First-principles data

cubic elemental antimony (Pm-3m) / GGA-PBE (remark: doubtful: it includes the strain energy of another functional's geometry) / E − E(R-3m): 64.26 meV per atom
orthorhombic intermetallic Mn<sub>2</sub>FeNi<sub>3</sub> (Pmmm) / PET-OMat-S (machine-learned potential) / VRH shear modulus G: 62.22 GPa / VRH Young's modulus: 162.3 GPa
Heusler MnRu<sub>2</sub>Si (Fm-3m) / r2SCAN meta-GGA / magnetic moment per atom: 0.8 μB per atom
monoclinic Zr<sub>3</sub>TiO<sub>6</sub>Se<sub>2</sub> (Pm), P = 3 GPa / GGA-PBE / volume: 15 Å3/atom
triclinic Na<sub>4</sub>TeO<sub>5</sub> (P-1), P = 4 GPa / GGA-PBE / lattice constant a: 5.665 Å / b-axis lattice constant: 5.672 Å / c: 8.487 Å / mass per unit volume: 4.128 g/cm3 / mean distance to the closest neighbouring atom: 2.090 Å / minimum distance from O to its nearest neighbors: 1.915 Å; vs experiment: Na4TeO5 (P-1): a = 5.563, b = 5.714, c = 8.462 Å (on the paper's own axes)
hexagonal intermetallic CoPd<sub>3</sub> (P-6m2), P = 2 GPa / GGA-PBEsol / computed band gap: 0.0 eV
trigonal SnGeSi (P3m1), -3% [11-20] uniaxial strain / SCAN / DOS near E<sub>F</sub> (about ±0.2 eV): 0.033 states/eV per atom / strain-induced change in total energy: 8.266 meV per atom / applied uniaxial stress (σ > 0 for tension): -3.475 GPa
rhombohedral lanthanum lead tin oxide La<sub>2</sub>PbSnO<sub>6</sub> (R-3), biaxially strained by +2% in the (0001) plane, cell otherwise fixed / GGA-PBEsol / mean distance to the closest neighbouring atom: 2.209 Å / minimum distance from Sn to its nearest neighbors: 2.107 Å / longest Sn–neighbour distance in the first coordination sphere: 2.107 Å
tetragonal Hf<sub>5</sub>CN<sub>4</sub> (I4/m) / GGA-PBE / volume: 12 Å3/atom
DyCoGa3 (Pm-3m) / GGA-PBE / volume: 17 Å3/atom
cubic tin ditelluride (Fd-3m), biaxially strained by +3% in the (001) plane, cell otherwise fixed / PBE+D3(BJ) (remark: doubtful) / strain-induced change in total energy: 9.305 meV per atom
rhombohedral PbSiPAs (R3m), P = 8 GPa / DFT-LDA / computed band gap: 0.0 eV
CuIn2SnO6 (P-6m2), on the lattice of CdIn2SnO6 / r2SCAN meta-GGA / magnetic moment per atom: 0.1 μB per atom
monoclinic hafnium niobium nitride HfNbN<sub>2</sub> (Cm), biaxially strained by +2% in the (001) plane, cell otherwise fixed / GGA-PBEsol / computed band gap: 0.0 eV
cubic double perovskite barium yttrium niobate / GGA-PBE / VRH shear modulus G: 78.27 GPa / VRH Young's modulus: 196.8 GPa / c<sub>11</sub>: 264.7 GPa / c<sub>12</sub>: 70.29 GPa / c<sub>44</sub>: 67.69 GPa; vs experiment: Young's modulus 217 GPa (nanoindentation)
BaSrHf2O6 (P4/mmm), +4.5% shear strain between [110] and [001] / r2SCAN meta-GGA / computed band gap: 4.0 eV